Compound, Space group, Case, Functional, Remark, Result, experiment
BeMnO2, "I-42d, tetragonal", in the BeCdO2 lattice, r2SCAN, -, Hill shear modulus 61.57 GPa; polycrystalline Young's modulus (Hill) 156.2 GPa; c11 216.2 GPa; c12 66.52 GPa; c13 92.71 GPa; c33 114.7 GPa, -
Zr2Ru3PdSi2Ge, "Amm2, orthorhombic", -, BEEF-vdW, -, formation energy from the elements -0.66 eV/atom, -
SnPdTe3Se, P3m1, -, HSE06, -, calculated Eg 0.00 eV, -
C17H15NO4, P1, at 3 GPa, r2SCAN+D3(BJ), doubtful: the cell isn't fully relaxed, average volume per atom 8.1 Å^3/atom, "C17H15NO4 (P1) at ambient pressure: volume = 10.02 Å³/atom (293 K, diffraction)"
SrCoSb, "P63/mmc, hexagonal", in the SrPdSb lattice, HSE06, doubtful, calculated Eg 0.26 eV, -
IrCo2CuGa4, "R-3m, rhombohedral", -, HSE06, -, calculated Eg 0.00 eV, -
In5GaP3Sb3, "P3m1, trigonal", uniaxial [0001] strain of +2.4%, SG4, -, average volume per atom 29.1 Å^3/atom, -
C20H8Cl4N2, "P21/c, monoclinic", at a pressure of 1 GPa, r2SCAN+D3(BJ), -, average volume per atom 10.9 Å^3/atom, "C20H8Cl4N2 (P21/c) at ambient pressure: volume = 11.88 Å³/atom (150 K, diffraction)"
Nb3MoN3, "Immm, orthorhombic", -, HSE06, -, D(E) averaged from about 0.2 eV below to about 0.2 eV above EF 0.263 states/eV per atom, -
TaMoV2GeSi, Pm, on the lattice of ZrTaV2GeSi, r2SCAN, -, average distance from each atom to its closest neighbor 2.591 Å; avg. NN distance at the Mo site (5 neighbors) 2.640 Å, -
Ga2STe2, "Imm2, orthorhombic", -0.75% biaxial strain parallel to (100), optB88-vdW, -, electron effective mass m* 0.16 m0, -
AuCu2Sn4, "C2/m, monoclinic", -, r2SCAN, -, D(E) averaged from about 0.2 eV below to about 0.2 eV above EF 0.363 states/eV per atom, -